First-principles data

Task: estimate the r2SCAN meta-GGA result for ordered Hf₀.₅Ti₀.₅N (P4/mmm).
Answer: net spin moment 0.00 Bohr magnetons per atom

Task: estimate the HSE06 hybrid DFT result for Ca₄SiTe₂ (I4̄2d).
Answer: calculated min. direct gap 1.76 eV

Task: estimate the r2SCAN meta-GGA result for the (112) surface of Ce3Pd2O8 (I4/mmm) (on: cation).
Answer: NH₃ adsorption energy at a metal or metalloid cation site -1.88 eV

Q: What does HSE06 hybrid DFT give for RuAl₃O₆ (C2)?
A: The calculated min. direct gap is 2.16 eV, the bandgap calculated with spin–orbit coupling (SOC) is 1.92 eV, the volumetric mass density is 5.17 g/cc and the energy above the convex hull of competing phases is 38 meV atom⁻¹.

Q: What does r2SCAN meta-GGA give for the (011̄1) facet of Pb₄Pt₃Pd (P3̄m1)?
A: The surface energy is 0.86 J m⁻².

Task: estimate the r2SCAN meta-GGA result for Ga₅CoSc (P4/mmm).
Answer: volume per atom 15.8 Å^3/atom

Q: What does r2SCAN meta-GGA give for the (110) facet of D022 Ga₃Nb?
A: The work function is 4.01 eV.

Q: What does r2SCAN meta-GGA give for the (100) facet of In₅Zn₂Pd₄Ni₁₃N₄ (P4/mmm) (non-spin-polarized)?
A: The surface energy is 1.32 J m⁻².

Q: What does HSE06 hybrid DFT give for SnCu₂BaS₄ (P3₁21)?
A: The calculated band gap is 1.77 eV.
Measurements on it find a band gap of 1.96 eV (powder, 295 K, diffuse reflectance).

Task: estimate the r2SCAN meta-GGA result for the (001) surface of TiPd4Zn3 (P21).
Answer: surface energy 1.18 J m⁻²

Q: What does band alignment in G0W0 (on r2SCAN's bands) give for the (111̄) facet of Al₂NaKTe₂Se₂ (C2/c) (against: water) (remark: about 0.6 eV more on a face of like energy; a learned potential puts a cut that couldn't be used 0.15 J/m² lower)?
A: The G₀W₀ ionisation potential (IP) is 5.91 eV, the electron affinity χ at the G_0W_0 level is 2.16 eV, the O₂/H₂O redox energy at pH 7 relative to the G0W0 quasiparticle VBM is 0.65 eV and the limiting driving force for water splitting at pH 7 on the most stable surface (G0W0) is 0.65 eV.

Q: What does r2SCAN meta-GGA give for Ag₃AsS₃ (P2₁3)?
A: The net spin moment is 0.00 Bohr magnetons per atom.

Q: What does r2SCAN meta-GGA give for NdBaON (P4/nmm) (face: (0 0 1))?
A: The Wulff-shape surface energy Σγ_hkl A_hkl/ΣA_hkl is 0.58 J m⁻², the proportion of the equilibrium particle surface occupied by the dominant facet type is 39 %, the equilibrium morphology flatness is 1, the elongation of the equilibrium morphology is 1.1, the sphericity of the Wulff shape is 0.89 and the nanoparticle formation energy (size 5 nm) is -1.950 eV per atom.

Task: estimate the r2SCAN meta-GGA result for the (201) facet of Al₂Ni₁₀Y₅ (Cm) (non-spin-polarized).
Answer: surface energy 1.56 J m⁻²

Task: estimate the r2SCAN+rVV10 result for PbLa3Sb4Se4S8 (P1).
Answer: volumetric mass density 5.45 g/cc, energy above the convex hull of competing phases 73 meV atom⁻¹ and Fermi-level density of states 0.32 per eV per atom

Q: What does r2SCAN with spin-orbit coupling give for rock-salt MgSe (Fm-3m)?
A: The r²SCAN valence-band split-off gap Δso is 0.415 eV, the r²SCAN spin-splitting energy ΔE at the VBM is 0.000 meV, the r2SCAN k-linear spin-splitting coefficient at the VBM is 0.00 eV Å, the Rashba contribution to the spin texture at the valence band edge (r2SCAN) is 0.00 % and the r2SCAN spin splitting at the conduction band minimum is 0.000 meV.

Q: What does r2SCAN meta-GGA give for RbGd2H2S2 (R-3m)?
A: The K0 is 52 GPa.

Task: estimate the r2SCAN meta-GGA result for Sr2ScNbO6 (P21/c).
Answer: K0 162 GPa

Q: What does r2SCAN meta-GGA give for Sn₄Rh₂MnRb₃O₁₄ (P1̄) (remark: with most of the surface rearranged)?
A: The elongation of the equilibrium morphology is 1.1, the equilibrium morphology flatness is 2.44, the Wulff-shape surface energy Σγ_hkl A_hkl/ΣA_hkl is 0.64 J m⁻² and the nanoparticle formation energy (size 5 nm) is -1.599 eV per atom.

Task: estimate the HSE06 hybrid DFT result for Sr₅Ba₄B₆N₁₂ (P4̄3m).
Answer: calculated band gap 3.07 eV

Task: estimate the r2SCAN+U result for CdIr₅NiMgB₂ (Cmmm).
Answer: K0 237 GPa

Q: What does r2SCAN+rVV10 give for the (112̄3) facet of SnCdTe₂ (R3m)?
A: The surface energy is 0.39 J m⁻².

Task: estimate the r2SCAN meta-GGA result for the (101) facet of Co₃Fe₁₃ (P4/mmm).
Answer: ΔE_H* (r2SCAN) -0.77 eV, ΔE_S* (r2SCAN) -2.70 eV and r2SCAN-calculated ΔΔE_ads(H − S) 1.93 eV

Q: What does r2SCAN meta-GGA give for HgTa₃Ti (P4/nmm)?
A: The net spin moment is 0.00 Bohr magnetons per atom.